* InAlN2 in P3m1: DFT (PBE) hole eff. mass (directional harmonic avg.) 0.425 mₑ
* B20 MnSi, -0.8% uniaxial strain parallel to [111]: DFT (PBEsol) lattice parameter a 4.465 Å, density 6.196 g/cc, mean nearest-neighbor separation 2.257 Å, shortest Si–X distance (X in the first shell) 2.247 Å, longest center-to-vertex distance in the Si coordination polyhedron 2.773 Å, mean transverse strain ε_trans 0.174 %; vs measured: unstrained MnSi (B20 cubic, P213): a = 4.556 Å (300 K); unstrained MnSi (P213): density = 5.9 g/cm³ (288 K)
* Cs2S3 in Cmc21, [010], [001] shear strain component = +1.8%: DFT (PBEsol) electron effective mass 0.64 mₑ
* CoRu in C2/m, +0.75% uniaxial strain parallel to [010]: DFT (PBE) net magnetic moment μ 0.52 μB/atom
* wurtzite AlN, +3% uniaxial strain parallel to [11-20]: DFT (PBE) hole eff. mass (directional harmonic avg.) 0.656 mₑ
* cubic TiCaO3 in Pm-3m: PBEsol0 computed E_gap 4.02 eV; vs measured: TiCaO3 (perovskite, Pnma): band gap = 3.56 eV
* BaSnTi2O6 in P4/mmm: DFT (PBE) (remark: doubtful) electron effective mass 0.63 mₑ
* Sr3ZrTi2O9 in P4/mmm, +3% biaxial strain in the (001) plane: DFT (PBE) out-of-plane strain normal to (001) -1.467 %
* 2H-SiC: CHGNet 0.3.0 (machine-learned potential) lowest q = 0 optical phonon frequency ν_opt (minus sign if imaginary) 158.2 cm⁻¹
* In2PAs in Cm: r2SCAN meta-GGA atomic volume 27.1 Å3/atom
* ZrCo2Si2 in I4/mmm: DFT (PBEsol) D(E) averaged from about 0.2 eV below to about 0.2 eV above EF 0.512 states/eV per atom
* SnSi2 in P3m1, -3.6% biaxial strain in the (0001) plane: GFN1-xTB (tight binding) atomic volume 24.2 Å3/atom
* VNbC in P3m1, +3% isotropic strain within the (11-20) plane: vdW-DF-cx D(E) averaged from about 0.2 eV below to about 0.2 eV above EF 0.517 states/eV per atom, E(ε) − E(0) 30.30 meV atom⁻¹, average of the two in-plane principal stresses (tension taken as positive) 12.66 GPa
* Ni3PdGe4 in Pm: DFT (PBEsol) atomic volume 13.8 Å3/atom
* SnZnO3 in R32: PBEsol+D3 electron effective mass 0.18 mₑ
* LiAu in P63/mmc: PET-OMAD-S (machine-learned potential) formation energy -0.30 eV per atom
* AgAlO2 in R3m: DFT (PBE) atomic volume 11.1 Å3/atom; vs measured: AgAlO2 (P63/mmc): volume = 11.09 Å³/atom (diffraction)
* HfRu3AlN3 in P-6m2: PET-OMAD-S (machine-learned potential) (remark: without LO-TO splitting) highest Γ-point phonon frequency 637 cm⁻¹
* CaAl2Si2-type Cd2BaAs2: DFT (PBE) elastic tensor component C44 22.60 GPa, Voigt-Reuss-Hill Poisson ratio ν_VRH 0.256, vL (polycrystal) 3.642 km s⁻¹, isotropic aggregate VS 2.085 km s⁻¹, ΘD (elastic) 225.9 K
* Ni2PdFe in R3m, -3% uniaxial strain parallel to [0001]: r²SCAN+rVV10 D(E) averaged from about 0.2 eV below to about 0.2 eV above EF 1.012 states/eV per atom, mean magnitude of the group velocity on the Fermi surface 3.112 10⁵ m/s, spin polarization near the Fermi level -72.40 %, highest spin magnetic moment among all atomic sites 3.050 μ_B
* Ge5C3 in P3m1: rSCAN (remark: doubtful: it includes the strain energy of another functional's geometry) formation energy 0.50 eV per atom
* Cu3Al3VO8 in R-3m: PBE+U net magnetic moment μ 0.07 μB/atom
* CoF2 in P42/mnm, +1.6% (001) biaxial strain, out-of-plane dimension fixed: HSE03 net magnetic moment μ 1.00 μB/atom
* TiZrBa2O6 in P4mm: SevenNet-0 (machine-learned potential) ΔE (vs. P4/mmm phase) 0.01 meV atom⁻¹